Computed values

Formula & Space group & Case & experiment & Method & Remark & Result \\
\hline
Ti(C₂H₄)Cl₃ adsorbate on Al-terminated γ-TiAl (110) & - & - & - & rev-vdW-DF2 & - & longest intra-adsorbate Ti-Cl bond length 2.51 Å \\
reaction Ir(EtCp)(cod)(g) + 9/2 CH3CH2OH(g) → Ir(s) + 9/2 CH3CHO(g) + 15/2 C2H4(g) & - & cod: 1,5-cyclooctadiene & - & CCSD(T) with measured sublimation enthalpies & - & reaction enthalpy ΔH at T = 298 K 5.94 eV \\
pseudomorphic Au/Pd(111) & - & θ = 1 ML & - & r²SCAN+rVV10 & the program warned about an electronic state; the slab's magnetism may be an artefact & workfunction 5.29 eV; shortest distance between the first layer and substrate Pd atoms 2.87 Å; net Bader charge per atom of the first layer -0.04 e; size of the outermost atomic layer's Hirshfeld spin moment, per atom 0.00 μ_B; d-band center of the top layer relative to the Fermi level -3.74 eV \\
Lu₃Ir₂Ge₃ & No. 63 & lattice constants ordered as a < b < c & a = 4.265, b = 10.191, c = 13.989 Å (diffraction, on the paper's own axes) & r2SCAN & - & unit-cell edge length a 4.253 Å; lattice constant b 10.222 Å; c-axis lattice parameter 14.015 Å \\